r2SCANh gives the point defect Sc_Zr in orthorhombic ordered Hf0.5Zr0.5O2 (space group Pmn2_1) (site fraction 1/4) (remark: doubtful) a net magnetic moment of the simulation cell (spin only) of 0.500 μB and a maximum site-projected spin moment of 0.083 μB.
r2SCAN gives the point defect Nb_W (next to 6 Mo and 2 W) in orthorhombic ordered W0.375Mo0.625 (space group Pmmm) (16.7% Nb doping) an average DOS within approximately ±0.4 eV of the Fermi level of 0.482 states/eV per atom.
PBEsol predicts that the neutral point defect V_Se in zinc-blende SeZn (space group F-43m) (Zn-rich limit, 32-atom supercell) has a formation enthalpy of 2.26 eV.
When CrPb2O5 (C2/m) is measured, the band gap is 2.2 eV (film, spectral photoconductivity). PBEsol predicts that the neutral point defect Cr_Pb (5-fold site) in monoclinic chromium lead oxide (CrPb2O5) (space group C2/m) (32-atom host supercell) (remark: doubtful: it relaxed to a cell whose proportions differ from the given one's by over 8%) has a theoretical largest eigenvalue gap in the neighborhood of the Fermi level of 0.928 eV and a theoretical electronic gap between occupied and empty levels of 0.232 eV.
PBEsol gives PbSiGe2 (space group P1) an average DOS within approximately ±0.4 eV of the Fermi level of 0.105 states/eV per atom.
HSE06@PBE gives orthorhombic AsGa2InP2 (1 0 0) (space group Imm2) (6.1 Å thick film) a theoretical bandgap energy of 1.14 eV.
PBEsol gives the point defect Cu_Ni (site 2 of 2) in trigonal Co2NiAg intermetallic (space group P3m1) (25% Cu doping) a cell length a of 2.581 Å, a c-axis lattice parameter of 16.90 Å, an average distance from the dopant site to its 12 nearest neighbors of 2.542 Å and a relative variation of the volume per atom of 0.786 %.
HSE06@PBE predicts that the (010) surface of GeHfO4 (space group P21/m) (5.8 Å film) has a theoretical bandgap energy of 6.20 eV.